First-principles data

monoclinic Hf12Sn3TcO32 in C2 by r2SCAN -> atomic volume 12.1 Å³ per atom
rhombohedral NdGaTe2 in R-3m by r2SCAN -> atomic volume 33.1 Å³ per atom
monoclinic LuYO2(O2) in Cm by r2SCAN -> atomic volume 12.6 Å³ per atom
orthorhombic Ag2SbSe3 in Pnma by r2SCAN+rVV10 -> atomic volume 22.5 Å³ per atom
monoclinic K3AlSe3 in P21/c by r2SCAN+rVV10 -> atomic volume 30.2 Å³ per atom
tetragonal Zr4NbTe4 in I4/m by r2SCAN+rVV10 -> atomic volume 24.5 Å³ per atom
orthorhombic Mg4TiN4 in Cmcm by r2SCANh -> atomic volume 12.1 Å³ per atom
orthorhombic potassium metatantalate in Pnma by r2SCAN -> atomic volume 15.2 Å³ per atom [experiment: KTaO3 (Pm-3m): volume 12.69 Å³/atom (298 K, diffraction)]